Calculated properties

compound, symmetry, system, method, result, measured
CsB(OH)4·2H2O, No. 114, -, HSE, computed band-gap energy 6.98 eV, -
As2Te2S, No. 14, -, r2SCAN+rVV10, frequency of the softest optical mode at the Brillouin-zone center 26 cm-1; highest zone-centre vibrational frequency including the LO shift 363 cm-1, -
Li4NH, No. 88, -, r²SCAN, enthalpy of formation -0.46 eV/atom, -
BiTaO4, No. 15, -, r²SCAN, computed Eg (direct) 3.62 eV; computed band gap including spin-orbit coupling 2.98 eV, "BiTaO4 (P-1): band gap = 2.77 eV (powder, UV-visible diffuse reflectance); BiTaO4 (P-1): band gap = 3.06 eV (powder, UV-vis diffuse reflectance)"
V2Al, No. 139, -, r²SCAN, highest magnetic moment on any atom 0.68 μ_B; magnetization 0.00 T; magnitude of the spin polarization at the Fermi level 0.0 %; ferromagnetic stabilization energy relative to the lowest competing magnetic order -2 meV per magnetic atom, -
Pt4Sn3Sb2Se3, No. 146, -, HSE, computed Eg (direct) 0.81 eV, -
hardystonite (Ca2ZnSi2O7), -, -, r²SCAN, hole effective mass in the heaviest direction 5.98 m_e; energy separation between the highest and second-highest valence bands at the VBM k-point 0.22 eV; smallest splitting between the lowest and next conduction bands near the conduction band minimum 1.59 eV; smallest separation ΔE_min to the next band for near-edge hole states 0.00 eV; energy of the lowest opposite-spin conduction state above the conduction band minimum 0.00 eV; energy separation between the VBM and the opposite-spin valence band edge 0.00 eV, -
NaCu2S2, No. 166, -, r2SCAN+rVV10, atomic volume 17.8 A^3/atom, -
AgAuBr4, No. 140, -, "r2SCAN, of the electrons alone, at long wavelengths", optical anisotropy Δn 0.398; real part of the refractive index 2.783, -
LaPd5, No. 191, -, GGA-PBEsol, "smallest principal value of the phonon-limited resistivity tensor at 300 K 34.11 μΩ-cm; maximum-to-minimum directional resistivity ratio 1.23; electron-phonon resistivity at 77 K in the Ziman approximation 8.30 μΩ-cm; relative temperature coefficient of the electron-phonon resistivity, d(ln ρ)/dT, at 300 K 0.34 % per K; electron momentum relaxation time at 300 K (Drude model) 7.9 fs; plasma frequency (PBEsol) 4.00 eV", -
half-Heusler LuPtSb, No. 216, -, r2SCAN+rVV10, computed Eg (direct) 0.23 eV, -
cubic perovskite CsPbI3, -, -, r2SCAN+rVV10, lowest optical phonon frequency 12 cm-1; phonon ω_max 133 cm-1, -
LuGaSiO5, No. 55, -, r²SCAN, hole effective mass in the heaviest direction 4.40 m_e; energy separation between the highest and second-highest valence bands at the VBM k-point 0.15 eV; smallest splitting between the lowest and next conduction bands near the conduction band minimum 0.64 eV; smallest separation ΔE_min to the next band for near-edge hole states 0.00 eV; energy of the lowest opposite-spin conduction state above the conduction band minimum 0.00 eV; energy separation between the VBM and the opposite-spin valence band edge 0.00 eV, -
LaScS3, No. 62, -, r2SCAN+rVV10, calculated density 4.11 g/cm³; energy above the convex hull of competing phases -25 meV per atom; cohesive energy 5.95 eV/atom, -
TlLuO2, No. 166, -, r²SCAN, computed band-gap energy 1.31 eV, -
Hg2O, No. 2, temperature: 600, a constant relaxation time in r2SCAN with spin-orbit coupling, thermopower of the undoped material at 600 K -30 uV/K, -
CaSn2N2, No. 164, -, r²SCAN, electronic part of the relative permittivity at the r²SCAN level 8.77, -
ZnAl2S4, No. 227, -, "a calculation of effective masses (r2SCAN on HSE06's structure, without spin-orbit coupling)", energy separation between the VBM and the opposite-spin valence band edge 0.00 eV, -
CsCuSnS3, No. 17, -, r²SCAN, total magnetic moment per atom 0.00 μB/atom, -
Ta2OsPtSn2, I-42d, -, r²SCAN, computed band-gap energy 0.97 eV, -
Li2Ge2O5, No. 37, -, r²SCAN, shear modulus 38 GPa; E 97 GPa, -
PdGeS3, No. 51, -, "a calculation of effective masses (r2SCAN on HSE06+D3's structure, without spin-orbit coupling)", ⟨mh*⟩ 0.71 m_e; electron density-of-states effective mass 0.72 m_e; electron effective mass in the lightest direction 0.30 m_e; maximum directional electron effective mass 1.00 m_e; splitting between the lowest and next conduction bands at the conduction band minimum 0.84 eV; valence-band DOS effective mass 0.85 m_e, -
Hg3Nb2O2F8, No. 8, -, r2SCAN+rVV10 with independent particles and HSE06's gap, high-frequency dielectric constant ε∞ in the independent-particle approximation 4.80; spread in the absorption edge across light polarizations 1.93 eV; photovoltaic efficiency limit for an absorber thickness of 500 nm 17.8 %; linear absorption coefficient at a wavelength of 589 nm 0.00 per μm, -
MoReGa5Ge, Cmmm, -, r²SCAN, enthalpy of formation -0.06 eV/atom, -